DFT results

| Crystal | Symmetry | Case | Method | Result | experimental value |
|---|---|---|---|---|---|
| HfZr₂N | Cmc2₁ | - | the RPA on formation and cohesion (on r2SCAN's orbitals) | cohesive energy E_coh from ACFDT-RPA 6.72 eV per atom | - |
| Ag₂₄OS₇F₈ | R3 | - | r2SCAN, without spin-orbit coupling, over all directions | electron effective mass m* 0.39 m₀ | - |
| Ba2BiFeS5 | Pnma | - | r2SCANh | cell volume per atom 27 Å³ per atom | volume = 26.52 Å³/atom (293 K, diffraction) |
| Hg₂TeBr₃ | P2₁/c | - | r2SCAN+D4 | net magnetization 0.0 μB per atom | - |
| ordered Hf₀.₁₂₅Ti₀.₈₇₅N | Fm3̄m | - | r2SCAN+rVV10 | net magnetization 0.0 μB per atom | - |
| Ba₂Y(BO₃)₂Cl | P2₁/m | - | r²SCAN | crystallographic density Dx 4.47 g cm⁻³; energy relative to competing phases -12 meV/atom; cohesive energy of the solid 6.44 eV per atom | - |
| V₃AlH₃ | Pm3̄n | - | r²SCAN | cell volume per atom 9 Å³ per atom | - |
| cubic antiperovskite Mg₃SbN | - | - | HSE06 | theoretical direct gap Eg^dir 1.56 eV; theoretical E_gap with SO coupling 1.26 eV; crystallographic density Dx 4.24 g cm⁻³; energy relative to competing phases -50 meV/atom | Mg3SbN (Pm-3m): smallest direct gap = 1.3 eV (film, 295 K, optical absorption onset) |
| tetragonal YC2 | I4/mmm | (110) surface | PBEsol | electron work function 2.7 eV | - |
| Ti3Se4 | P63/m | (21-31) surface | r²SCAN | surface formation energy 0.7 J m-2 | - |
| Hg8Zn3MnSe12 | P1 | - | r2SCAN+rVV10 | maximum on-site magnetic moment 4.23 μ_B; μ_0M_s 0.00 T; energy of the lowest non-ferromagnetic order relative to the ferromagnetic state -4 meV per magnetic atom | - |
| AcH₂I | P3̄m1 | - | HSE06 | theoretical direct gap Eg^dir 4.08 eV; theoretical E_gap with SO coupling 3.49 eV | - |